Computed values

γ-copper(I) bromide
functional: PET-OMat-S (machine-learned potential)
Hill-averaged shear modulus G$_H$: 12.45 GPa
Young's modulus E in the Hill approximation: 34.18 GPa
second-order elastic constant C$_{11}$: 53.86 GPa
second-order elastic constant C$_{12}$: 40.46 GPa
second-order elastic constant C$_{44}$: 18.82 GPa
polycrystalline Poisson's ratio ν (Hill average): 0.373
measured: C11 43.5 GPa, C12 34.9 GPa, C44 14.7 GPa

rhombohedral Co$_2$Ni$_2$Ru (space group #166)
functional: PET-OMat-S (machine-learned potential)
remark: not the ground state
Hill-averaged shear modulus G$_H$: 105.7 GPa
Young's modulus E in the Hill approximation: 268.0 GPa
second-order elastic constant C$_{11}$: 371.9 GPa
second-order elastic constant C$_{12}$: 134.6 GPa
second-order elastic constant C$_{13}$: 89.28 GPa
second-order elastic constant C$_{33}$: 362.9 GPa

rhombohedral TlGaPAs (space group #160)
functional: PET-OMAD-S (machine-learned potential)
Hill-averaged shear modulus G$_H$: 29.86 GPa
Young's modulus E in the Hill approximation: 76.50 GPa
second-order elastic constant C$_{11}$: 105.0 GPa
second-order elastic constant C$_{12}$: 38.53 GPa
second-order elastic constant C$_{13}$: 29.97 GPa
second-order elastic constant C$_{33}$: 117.1 GPa

monoclinic Pd$_3$Cd$_4$ (space group #12)
functional: PET-OMat-S (machine-learned potential)
Hill-averaged shear modulus G$_H$: 10.20 GPa
Young's modulus E in the Hill approximation: 27.55 GPa

tetragonal Pb$_2$MnFeO$_6$ (space group #123)
functional: PET-OMat-S (machine-learned potential)
Hill-averaged shear modulus G$_H$: 71.92 GPa
Young's modulus E in the Hill approximation: 182.2 GPa
second-order elastic constant C$_{11}$: 207.6 GPa
second-order elastic constant C$_{12}$: 89.90 GPa
second-order elastic constant C$_{13}$: 94.98 GPa
second-order elastic constant C$_{33}$: 196.3 GPa

CuCd2GaS4 (space group I-42m)
functional: PET-MAD-S 1.6 (machine-learned potential)
Hill-averaged shear modulus G$_H$: 22.23 GPa
Young's modulus E in the Hill approximation: 60.12 GPa
second-order elastic constant C$_{11}$: 82.78 GPa
second-order elastic constant C$_{12}$: 56.49 GPa
second-order elastic constant C$_{13}$: 60.70 GPa
second-order elastic constant C$_{33}$: 90.90 GPa

La2ScAlO6 (space group R-3)
functional: SevenNet-l3i5 (machine-learned potential)
Hill-averaged shear modulus G$_H$: 74.67 GPa
Young's modulus E in the Hill approximation: 194.9 GPa
second-order elastic constant C$_{11}$: 286.6 GPa
second-order elastic constant C$_{12}$: 133.8 GPa
second-order elastic constant C$_{13}$: 96.19 GPa
second-order elastic constant C$_{33}$: 277.6 GPa

TiN (titanium nitride)
functional: MACE-MPA-0 (machine-learned potential)
Hill-averaged shear modulus G$_H$: 163.9 GPa
Young's modulus E in the Hill approximation: 401.4 GPa
second-order elastic constant C$_{11}$: 542.7 GPa
second-order elastic constant C$_{12}$: 92.24 GPa
second-order elastic constant C$_{44}$: 132.3 GPa
measured: shear modulus 192 GPa (cubic), Young's modulus 440 GPa, C11 625 GPa (cubic), C12 165 GPa (cubic), C44 170 GPa (cubic)

orthorhombic YScGaN$_3$ (space group #65)
functional: PET-OMat-S (machine-learned potential)
Hill-averaged shear modulus G$_H$: 108.6 GPa
Young's modulus E in the Hill approximation: 266.1 GPa

rhombohedral Sn$_4$S$_7$Se (space group #160)
functional: PET-OMat-S (machine-learned potential)
Hill-averaged shear modulus G$_H$: 25.43 GPa
Young's modulus E in the Hill approximation: 62.12 GPa
second-order elastic constant C$_{11}$: 74.51 GPa
second-order elastic constant C$_{12}$: 19.22 GPa
second-order elastic constant C$_{13}$: 15.56 GPa
second-order elastic constant C$_{33}$: 84.89 GPa

rhombohedral Al$_8$P$_7$Sb (space group #160)
functional: MACE-MPA-0 (machine-learned potential)
Hill-averaged shear modulus G$_H$: 39.77 GPa
Young's modulus E in the Hill approximation: 103.8 GPa
second-order elastic constant C$_{11}$: 151.3 GPa
second-order elastic constant C$_{12}$: 61.80 GPa
second-order elastic constant C$_{13}$: 53.25 GPa
second-order elastic constant C$_{33}$: 162.4 GPa

Sc3BPb (space group Pm-3m)
functional: GGA-PBEsol
Hill-averaged shear modulus G$_H$: 71.13 GPa
Young's modulus E in the Hill approximation: 167.0 GPa
second-order elastic constant C$_{11}$: 201.1 GPa
second-order elastic constant C$_{12}$: 27.62 GPa
second-order elastic constant C$_{44}$: 62.27 GPa
polycrystalline Poisson's ratio ν (Hill average): 0.174

TiMo2NbCo8 (space group P3m1)
functional: SevenNet-l3i5 (machine-learned potential)
Hill-averaged shear modulus G$_H$: 71.50 GPa
Young's modulus E in the Hill approximation: 194.6 GPa
second-order elastic constant C$_{11}$: 356.2 GPa
second-order elastic constant C$_{12}$: 175.9 GPa
second-order elastic constant C$_{13}$: 172.0 GPa
second-order elastic constant C$_{33}$: 341.9 GPa

monoclinic NaLiMn$_2$S$_4$ (space group #6)
functional: MACE-MPA-0 (machine-learned potential)
Hill-averaged shear modulus G$_H$: 6.49 GPa
Young's modulus E in the Hill approximation: 18.06 GPa
polycrystalline Poisson's ratio ν (Hill average): 0.391
longitudinal wave speed c$_L$ in a polycrystal: 3.776 km/s
transverse acoustic velocity v$_T$ in polycrystalline form: 1.599 km/s
Debye temperature Θ$_D$ from the average sound velocity: 192.4 K

tetragonal La$_3$FeAl$_2$O$_9$ (space group #123)
functional: CHGNet 0.3.0 (machine-learned potential)
Hill-averaged shear modulus G$_H$: 87.19 GPa
Young's modulus E in the Hill approximation: 224.9 GPa
second-order elastic constant C$_{11}$: 288.4 GPa
second-order elastic constant C$_{12}$: 130.8 GPa
second-order elastic constant C$_{13}$: 121.8 GPa
second-order elastic constant C$_{33}$: 277.6 GPa

cubic Sn$_4$GeC$_3$ (space group #215)
functional: MACE-MPA-0 (machine-learned potential)
Hill-averaged shear modulus G$_H$: 38.25 GPa
Young's modulus E in the Hill approximation: 102.0 GPa
second-order elastic constant C$_{11}$: 134.7 GPa
second-order elastic constant C$_{12}$: 85.39 GPa
second-order elastic constant C$_{44}$: 51.32 GPa

Cu (copper)
functional: EAM (force field)
Hill-averaged shear modulus G$_H$: 47.96 GPa
Young's modulus E in the Hill approximation: 128.9 GPa
second-order elastic constant C$_{11}$: 170.0 GPa
second-order elastic constant C$_{12}$: 121.8 GPa
second-order elastic constant C$_{44}$: 75.80 GPa
polycrystalline Poisson's ratio ν (Hill average): 0.344
measured: shear modulus 46 GPa (fcc), Young's modulus 117 GPa (bulk material), C11 168 GPa (fcc, single crystal), C12 122.5 GPa (fcc), C44 75 GPa (cubic, single crystal, 298 K), Poisson's ratio 0.35 (fcc)

tetragonal NaLaHf$_2$O$_6$ (space group #123)
functional: GGA-PBE
Hill-averaged shear modulus G$_H$: 85.05 GPa
Young's modulus E in the Hill approximation: 218.4 GPa
second-order elastic constant C$_{11}$: 323.8 GPa
second-order elastic constant C$_{12}$: 64.60 GPa
second-order elastic constant C$_{13}$: 99.48 GPa

tetragonal NbAs (niobium arsenide) (space group #109), same cell size and shape as NbP
functional: PET-OMAD-S (machine-learned potential)
Hill-averaged shear modulus G$_H$: 91.19 GPa
Young's modulus E in the Hill approximation: 244.1 GPa
second-order elastic constant C$_{11}$: 365.7 GPa
second-order elastic constant C$_{12}$: 253.2 GPa
second-order elastic constant C$_{13}$: 199.6 GPa
second-order elastic constant C$_{33}$: 278.6 GPa

monoclinic Sb$_4$PO$_4$Cl (space group #12)
functional: SevenNet-l3i5 (machine-learned potential)
Hill-averaged shear modulus G$_H$: 25.11 GPa
Young's modulus E in the Hill approximation: 62.93 GPa

cubic YP (yttrium phosphide) (space group #216)
functional: GGA-PBEsol
Hill-averaged shear modulus G$_H$: 6.43 GPa
Young's modulus E in the Hill approximation: 18.61 GPa
ΔE relative to the B1 phase: 640.7 meV per atom
polycrystalline Poisson's ratio ν (Hill average): 0.447
longitudinal wave speed c$_L$ in a polycrystal: 4.521 km/s

zinc-blende cadmium oxide
functional: AM05
Hill-averaged shear modulus G$_H$: 17.45 GPa
Young's modulus E in the Hill approximation: 49.46 GPa
ΔE relative to the B1 phase: 38.45 meV per atom
polycrystalline Poisson's ratio ν (Hill average): 0.418
longitudinal wave speed c$_L$ in a polycrystal: 4.361 km/s
transverse acoustic velocity v$_T$ in polycrystalline form: 1.640 km/s

trigonal HfTi$_4$NbC$_6$ (space group #156)
functional: PET-MAD-S 1.6 (machine-learned potential)
Hill-averaged shear modulus G$_H$: 179.5 GPa
Young's modulus E in the Hill approximation: 433.0 GPa
second-order elastic constant C$_{11}$: 484.8 GPa
second-order elastic constant C$_{12}$: 124.4 GPa
second-order elastic constant C$_{13}$: 134.5 GPa
second-order elastic constant C$_{33}$: 453.8 GPa

rhombohedral Ti$_3$SiS$_8$ (space group #166)
functional: PET-OMAD-S (machine-learned potential)
Hill-averaged shear modulus G$_H$: 31.34 GPa
Young's modulus E in the Hill approximation: 78.30 GPa
second-order elastic constant C$_{11}$: 95.68 GPa
second-order elastic constant C$_{12}$: 27.48 GPa
second-order elastic constant C$_{13}$: 26.60 GPa
second-order elastic constant C$_{33}$: 116.9 GPa

TaNbSb2 (space group Imm2)
functional: MACE-MPA-0+D3(BJ) (machine-learned potential)
Hill-averaged shear modulus G$_H$: 78.08 GPa
Young's modulus E in the Hill approximation: 201.9 GPa
polycrystalline Poisson's ratio ν (Hill average): 0.293
longitudinal wave speed c$_L$ in a polycrystal: 5.088 km/s
transverse acoustic velocity v$_T$ in polycrystalline form: 2.752 km/s
Debye temperature Θ$_D$ from the average sound velocity: 332.3 K

cubic RbAgF$_3$ (space group #221), Pm-3m starting model
functional: SevenNet-0 (machine-learned potential)
Hill-averaged shear modulus G$_H$: 12.65 GPa
Young's modulus E in the Hill approximation: 34.48 GPa
second-order elastic constant C$_{11}$: 69.11 GPa
second-order elastic constant C$_{12}$: 28.13 GPa
second-order elastic constant C$_{44}$: 9.07 GPa
polycrystalline Poisson's ratio ν (Hill average): 0.362

tetragonal CdHg$_3$I$_8$ (space group #111)
functional: PET-OMat-S+D3(BJ) (machine-learned potential)
Hill-averaged shear modulus G$_H$: 5.91 GPa
Young's modulus E in the Hill approximation: 15.57 GPa
second-order elastic constant C$_{11}$: 20.71 GPa
second-order elastic constant C$_{12}$: 15.45 GPa
second-order elastic constant C$_{13}$: 11.06 GPa
second-order elastic constant C$_{33}$: 15.27 GPa

RbMnSb (space group P4/nmm)
functional: r²SCAN
Hill-averaged shear modulus G$_H$: 15.22 GPa
Young's modulus E in the Hill approximation: 37.74 GPa
maximum site-projected spin moment: 4.241 μ_B
polycrystalline Poisson's ratio ν (Hill average): 0.240
longitudinal wave speed c$_L$ in a polycrystal: 3.135 km/s
measured: ordered moment 4.22 μB (for Mn, at 9.9 K, by neutron diffraction)

monoclinic ZrV$_2$N$_3$ (space group #12)
functional: MACE-MPA-0 (machine-learned potential)
Hill-averaged shear modulus G$_H$: 85.99 GPa
Young's modulus E in the Hill approximation: 226.5 GPa
polycrystalline Poisson's ratio ν (Hill average): 0.317
longitudinal wave speed c$_L$ in a polycrystal: 7.064 km/s
transverse acoustic velocity v$_T$ in polycrystalline form: 3.657 km/s
Debye temperature Θ$_D$ from the average sound velocity: 563.5 K

In2Ga3AlAs6 (space group P3m1)
functional: SevenNet-l3i5 (machine-learned potential)
Hill-averaged shear modulus G$_H$: 27.23 GPa
Young's modulus E in the Hill approximation: 70.20 GPa
second-order elastic constant C$_{11}$: 94.43 GPa
second-order elastic constant C$_{12}$: 36.17 GPa
second-order elastic constant C$_{13}$: 34.22 GPa
second-order elastic constant C$_{33}$: 100.4 GPa

MgZn4S4Se (space group R3m)
functional: PET-MAD-S 1.6 (machine-learned potential)
Hill-averaged shear modulus G$_H$: 29.61 GPa
Young's modulus E in the Hill approximation: 77.59 GPa
second-order elastic constant C$_{11}$: 110.8 GPa
second-order elastic constant C$_{12}$: 51.47 GPa
second-order elastic constant C$_{13}$: 40.37 GPa
second-order elastic constant C$_{33}$: 127.0 GPa

AlInGa2O6 (aluminum indium gallium oxide) (space group No. 146)
functional: MACE-MPA-0+D3(BJ) (machine-learned potential)
Hill-averaged shear modulus G$_H$: 87.40 GPa
Young's modulus E in the Hill approximation: 228.4 GPa
second-order elastic constant C$_{11}$: 347.8 GPa
second-order elastic constant C$_{12}$: 159.9 GPa
second-order elastic constant C$_{13}$: 118.3 GPa
second-order elastic constant C$_{33}$: 297.3 GPa